1. trigonal Ni₂CuAl₃ [P3m1, No. 156]: EAM (force field) (remark: doubtful: it relaxed to a cell whose proportions differ from the given one's by over 8%) average volume per atom 14.0 A^3/atom
2. tetragonal LaAu₆Si₂ [P4/mmm, No. 123], (001) in-plane biaxial strain of +1.6%: HSE calculated bandgap energy 0.00 eV
3. tetragonal Fe₂NiPd [P4/nmm, No. 129]: HSE total magnetic moment per atom 1.84 μB/atom
4. rhombohedral KB₂BiO₆ [R3̄, No. 148]: GGA-PBEsol lowest optical phonon frequency at Γ (imaginary shown as negative) 107.5 cm⁻¹, orientationally averaged electronic relative permittivity εr,∞ 3.936, polarization-averaged long-wavelength refractive index 1.984, optical birefringence (extraordinary minus ordinary) -0.517
5. rhombohedral Ti₃S₂SeTe₃ [R3, No. 146], fixed Hf₃S₂SeTe₃ cell: HSEsol strong-absorption edge at α = 10 × 10⁴ cm⁻¹ 0.449 eV, R(589 nm) 42.07 %, refractive index at 589 nm 2.566, extinction coefficient κ (λ = 589 nm) 2.237, refractive index at 193 nm 1.342, extinction coefficient κ (λ = 193 nm) 1.145
6. monoclinic Pb₂CdZnSe₄ [Pm, No. 6]: B1WC calculated bandgap energy 1.99 eV
7. tetragonal MoAg₄ [I4/mmm, No. 139], fixed MoPt₄ cell: GGA-PBEsol (remark: doubtful) density of states within about 0.2 eV of the Fermi energy 0.407 states/eV per atom
8. tetragonal Lu₂AsBi [P4/nmm, No. 129]: GGA-PBEsol average volume per atom 28.6 A^3/atom
9. monoclinic C₂₈H₁₈N₂O₂ [P2₁/c, No. 14], 6 GPa: r²SCAN+D4 average volume per atom 7.5 A^3/atom [lab value: C28H18N2O2 (P21/c) at ambient pressure: volume = 9.75 Å³/atom (296 K, diffraction)]
10. rhombohedral HgIn₄P₄Te [R3m, No. 160]: MACE-MPA-0 (machine-learned potential) formation energy from the elements -0.19 eV/atom
11. tetragonal CCl₄ [I4̄2m, No. 121]: rVV10 reciprocal of the direction-averaged inverse hole effective mass 1.899 m_e, median of the optical transition energies 10.03 eV
12. Sb2AgTe4 [P3m1]: LDA (remark: doubtful: it includes the strain energy of another functional's geometry) formation energy from the elements 0.11 eV/atom
13. C6H6IP [P21/m]: r²SCAN+D3(BJ)-ATM electron effective mass 1.34 m_e
14. orthorhombic K₂PbAs₂ [Ibam, No. 72]: GGA-PBEsol (remark: doubtful) reciprocal of the direction-averaged inverse hole effective mass 1.405 m_e
15. Ta5W4Al [P4/mmm]: EAM (force field) (remark: without LO-TO splitting) highest optical phonon frequency at Γ 251 cm⁻¹
16. rhombohedral AlB₆As₇ [R3, No. 146]: SCAN average volume per atom 14.8 A^3/atom
17. monoclinic C₁₆H₁₀ZnN₄S₄ [C2, No. 5], (010) in-plane biaxial strain of +2%: r²SCAN+D3(BJ)-ATM electron effective mass 2.50 m_e
18. HfVSb [I4/mmm], +1% biaxial strain in the (110) plane: BEEF-vdW average volume per atom 19.8 A^3/atom
19. monoclinic LaSc₃As₄Se₄ [Pm, No. 6], (010) in-plane biaxial strain of +1.5%: HSE lattice parameter a 7.178 Å, lattice parameter b 3.740 Å, unit-cell parameter c 9.603 Å, mass density 5.730 g/cm^3, average nearest-neighbor distance ⟨dNN⟩ 2.720 Å, minimum first-shell distance around Se 2.763 Å
20. Mn3O [P6322]: r²SCAN (remark: not the ground state) total magnetic moment per atom 2.95 μB/atom
21. orthorhombic Au₃GeS₄ [Pmn2₁, No. 31]: r²SCAN-L (remark: doubtful: it includes the strain energy of another functional's geometry) formation energy from the elements -0.04 eV/atom
22. monoclinic ordered Mg₀.₈Hg₀.₂O [C2/m, No. 12]: AM05 formation energy from the elements -2.23 eV/atom
23. Pt2NiAl3 [Fmmm]: LDA (remark: doubtful: it includes the strain energy of another functional's geometry) formation energy from the elements -0.60 eV/atom
24. tetragonal Sc₂FeIr [P4/mmm, No. 123]: MN15-L total magnetic moment per atom 0.28 μB/atom